First-principles data

Crystal & Symmetry & Case & Theory & Remark & Highest optical phonon frequency at Γ [cm⁻¹] & experiment \\
\hline
Cl1 Hg2 I1 & I4mm & ε_[110] = +1%, uniaxial & rev-vdW-DF2 & without LO-TO splitting & 231 & - \\
wurtzite InSb & P6$_3$mc & under biaxial strain of -2% in the (0001) plane & DFT-r2SCAN & without LO-TO splitting & 184 & unstrained InSb (zinc blende, F-43m): highest zone-centre phonon = 180 cm⁻¹ (Raman spectroscopy) \\
antifluorite K$_2$SnCl$_6$ & - & - & PET-MAD-S 1.6 (machine-learned potential) & without LO-TO splitting & 314 & highest zone-centre phonon = 322 cm⁻¹ (powder, Raman spectroscopy) \\
F1 H3 Na4 & P4/mmm & sheared by +2.25% between the [110] and [001] axes & SevenNet-l3i5 (machine-learned potential) & without LO-TO splitting & 940 & - \\
Rb2PtF6 & P-3m1 & +2.25% shear strain between [11-20] and [1-100] & DFT-r2SCAN & without LO-TO splitting & 586 & - \\
Cd2 Mo1 O7 Si1 & Cm & - & DFT-PBEsol & without LO-TO splitting & 943 & - \\
InAlSb2 & P3m1 & +1.5% uniaxial strain along [11-20], other dimensions held & DFT-PBEsol & without LO-TO splitting & 301 & - \\
As3 In4 P1 & Pmm2 & - & DFT (LDA) & without LO-TO splitting & 311 & - \\
zinc-blende BeS & - & ε_[001] = -1%, uniaxial & DFT-PBE & without LO-TO splitting & 560 & - \\
hexagonal close-packed Ru & - & 6 GPa & WC & without LO-TO splitting & 280 & - \\
O6 Sn1 Te2 & Pa$\bar{3}$ & - & SevenNet-l3i5 (machine-learned potential) & without LO-TO splitting & 793 & - \\
Cl4 Mg1 Zn1 & P$\bar{4}$m2 & - & rev-vdW-DF2 & without LO-TO splitting & 405 & - \\
Mo1 Si4 Ti2 Zr1 & Pmm2 & - & PET-OMat-S (machine-learned potential) & without LO-TO splitting & 388 & - \\
N1 Nb1 & I4$_1$md & - & DFT-PBE & without LO-TO splitting & 570 & - \\
Ag1 Cd2 Sn2 & I4$_1$/amd & - & SevenNet-0 (machine-learned potential) & without LO-TO splitting & 121 & - \\
Mo3 S8 Ta1 & P$\bar{6}$m2 & - & GFN1-xTB (tight binding) & without LO-TO splitting & 407 & - \\
ε-FeSi & P213 & +2.4% uniaxial strain along [001], other dimensions held & CHGNet 0.3.0 (machine-learned potential) & without LO-TO splitting & 234 & unstrained FeSi (cubic, P213): highest zone-centre phonon = 466 cm⁻¹ (single crystal, 20 K, infrared reflectivity with Kramers-Kronig analysis) \\
Ga3AlAs4 & I-42m & +3% uniaxial strain along [100] & MACE-MPA-0 (machine-learned potential) & without LO-TO splitting & 324 & - \\
N5 Ta3 Zr2 & I4/mmm & - & PET-OMat-S (machine-learned potential) & without LO-TO splitting & 566 & - \\
Al3 In1 S6 & Cm & - & MACE-MPA-0 (machine-learned potential) & without LO-TO splitting & 450 & - \\
InGaAl2Sb4 & Pmm2 & - & MACE-MPA-0+D3(BJ) (machine-learned potential) & without LO-TO splitting & 297 & - \\
D022 NbAl$_3$ & - & under biaxial strain of +1.5% in the (001) plane & MACE-MPA-0 (machine-learned potential) & without LO-TO splitting & 334 & - \\
Fe7 Ni1 Pt8 & Cmmm & - & MACE-MPA-0 (machine-learned potential) & without LO-TO splitting & 241 & - \\
Mg2CdZnSe4 & P3m1 & - & BLYP+D3(BJ) & without LO-TO splitting & 332 & - \\
D022 TiAl3 & I4/mmm & - & EAM (force field) & doubtful: it relaxed to a cell whose proportions differ from the given one's by over 8%; without LO-TO splitting & 386 & - \\
cubic diamond (C) & - & under biaxial strain of +2% in the (001) plane & DFT-r2SCAN & without LO-TO splitting & 1291 & unstrained C (diamond, Fd-3m): highest zone-centre phonon = 1332 cm⁻¹ (single crystal, T2g, Raman) \\
Ge3Si & C2/m & +3% uniaxial strain along [001], other dimensions held & Tersoff (force field) & without LO-TO splitting & 476 & - \\
Ge1 S1 Se1 & P3m1 & - & DFT (LDA) & without LO-TO splitting & 349 & - \\
ZnAl6SiN8 & Pm & -0.75% biaxial strain in the (010) plane & DFT-PBE & without LO-TO splitting & 858 & - \\
rock-salt CaO & - & under biaxial strain of +2% in the (001) plane & r2SCAN+D3(BJ)-ATM & without LO-TO splitting & 319 & unstrained CaO (Fm-3m): highest zone-centre phonon = 311 cm⁻¹ \\
3C-AlN & - & - & PBE+D3 & without LO-TO splitting & 650 & AlN (F-43m): highest zone-centre phonon = 646 cm⁻¹ (film, infrared spectroscopic ellipsometry) \\
Ir1 O4 W1 & Pmmm & - & MACE-MPA-0 (machine-learned potential) & doubtful: it relaxed to a cell whose proportions differ from the given one's by over 8%; without LO-TO splitting & 581 & - \\